DFT results

[r2SCAN meta-GGA] ZnLa2BaS5 [No. 140]: volume = 24.4 Å³ per atom [experiment: volume = 24.20 Å³/atom (diffraction)]
[r2SCAN, for the best-conducting or the mean polarisation] Cu2ZrMg [No. 225]: energy of the lowest plasmon for the best-conducting or the mean polarisation = 13.59 eV
[PET-OMAD] SnNb6Sb [No. 200]: rise of pressure for each kelvin at fixed volume and 300 K by a learned potential = 4.05 MPa/K
[r2SCAN meta-GGA] ZrNbO7P [No. 147]: theoretical least direct gap = 3.87 eV
[r2SCAN meta-GGA] DyRbO2 [No. 166] (remark: 4f levels left out): theoretical least direct gap = 4.27 eV
[r2SCAN meta-GGA] Ti2B2C [No. 194]: net magnetic moment = 0.00 μB per atom
[rev-vdW-DF2] LiGaC2N4 [No. 21]: theoretical band gap = 3.43 eV
[r2SCAN meta-GGA] NaMnO4 (sodium permanganate) [No. 88] (remark: without LO-TO splitting): highest zone-center phonon frequency = 1004 cm⁻¹